Simulation summary

* PbSiC<sub>2</sub> [Pmm2], at 1 GPa: rev-vdW-DF2 volume 15.4 A^3/atom
* aluminium (Al) [Pm-3n]: r2SCAN volume 16.3 A^3/atom [measured: Al (Fm-3m): volume = 16.60 Å³/atom (diffraction)]
* Fe<sub>2</sub>RhCo<sub>2</sub>NiGa<sub>2</sub> [P-4m2]: r2SCAN volume 12.2 A^3/atom
* nickel (Ni) [Pm-3n]: EAM (force field) volume 11.3 A^3/atom [measured: Ni (Fm-3m): volume = 10.94 Å³/atom (diffraction)]
* Ti<sub>6</sub>GaSn [Pmm2]: r2SCAN volume 17.1 A^3/atom
* Hf<sub>4</sub>Zr<sub>2</sub>FeAs<sub>2</sub> [Amm2], -3% uniaxial strain along [010]: r2SCAN volume 18.7 A^3/atom
* Zr4AlIn [Cm]: PBEsol volume 20.8 A^3/atom
* HgTlAsSe [R3m]: PET-OMAD-S (machine-learned potential) volume 29.6 A^3/atom
* Cl [Cmce]: HSE06+D3 volume 31.5 A^3/atom [measured: volume = 29.05 Å³/atom (diffraction)]
* Sr<sub>2</sub>GeO<sub>2</sub>S<sub>2</sub> [C2/m]: PBEsol+D3 volume 18.0 A^3/atom
* CO2 [Pa-3], at 2 GPa: HSE06+D3 volume 13.0 A^3/atom [measured: CO2 (Pa-3) at ambient pressure: volume = 14.82 Å³/atom (150 K, diffraction)]
* MgNi<sub>2</sub>Te<sub>3</sub> [P6<sub>3</sub>22], +0.8% biaxial strain in the (0001) plane: PET-OMat-S (machine-learned potential) volume 21.2 A^3/atom
* La<sub>2</sub>Ir<sub>4</sub>GaGe<sub>3</sub> [P-4m2]: r2SCAN volume 18.7 A^3/atom
* Hf<sub>3</sub>AlN<sub>2</sub> [Immm]: vdW-DF-cx volume 14.7 A^3/atom
* Ni<sub>3</sub>AgPb<sub>2</sub>Bi [Cm]: PBEsol volume 18.4 A^3/atom
* BeCdZnSe<sub>3</sub> [Imm2], -1.2% uniaxial strain along [010]: mBEEF volume 22.6 A^3/atom
* ordered Mg<sub>0.25</sub>Cd<sub>0.25</sub>Zn<sub>0.25</sub>Hg<sub>0.25</sub>S [Pmm2]: PBEsol+D3(BJ) volume 22.2 A^3/atom
* Ta3Ru2CN4 [P3m1]: r2SCAN volume 10.7 A^3/atom
* CaNaAuGeS4 [C2], -3% biaxial strain in the (010) plane: MACE-MPA-0 (machine-learned potential) volume 23.5 A^3/atom
* Hf [Fm-3m]: PET-MAD-S 1.6 (machine-learned potential) volume 22.5 A^3/atom [measured: Hf (P63/mmc): volume = 22.35 Å³/atom (diffraction)]
* CaEuMg<sub>4</sub>Cu<sub>4</sub> [P-1]: HSE12s volume 22.8 A^3/atom
* bismuthinite (bismuth trisulfide) [Pnma], -1.5% biaxial strain in the (100) plane: PET-OMAD-S+D3(BJ) (machine-learned potential) volume 22.5 A^3/atom [measured: unstrained Bi2S3 (Pnma): volume = 25.36 Å³/atom (diffraction)]
* SrAgAs [I4<sub>1</sub>md]: HSE06 volume 25.7 A^3/atom [measured: SrAgAs (P63/mmc): volume = 24.55 Å³/atom (diffraction)]
* BaMgAg<sub>2</sub>Al [I-4m2], -1% uniaxial strain along [110]: r2SCAN volume 24.9 A^3/atom
* PS<sub>3</sub>F [Pc]: PET-MAD-S 1.6+D3(BJ) (machine-learned potential) volume 22.9 A^3/atom
* barium ozonide (BaO<sub>6</sub>) [C2/c]: SOGGA volume 14.6 A^3/atom
* CoReO4 [Cmmm]: PET-OMAD-S (machine-learned potential) volume 9.6 A^3/atom
* Pb3STe2 [Immm], -1.5% biaxial strain in the (010) plane: r2SCAN volume 31.2 A^3/atom
* Rh<sub>2</sub>Ni<sub>12</sub>CuAg [Cmmm]: SevenNet-0 (machine-learned potential) volume 11.8 A^3/atom
* Ni<sub>3</sub>AgSn<sub>2</sub>Sb [Cm], +1.5% biaxial strain in the (100) plane: PBEsol volume 17.1 A^3/atom
* LuNbSe4 [C2/c], +1% biaxial strain in the (001) plane: r2SCAN volume 24.5 A^3/atom
* Cs6AgAuS2 [P-6m2]: TM volume 49.5 A^3/atom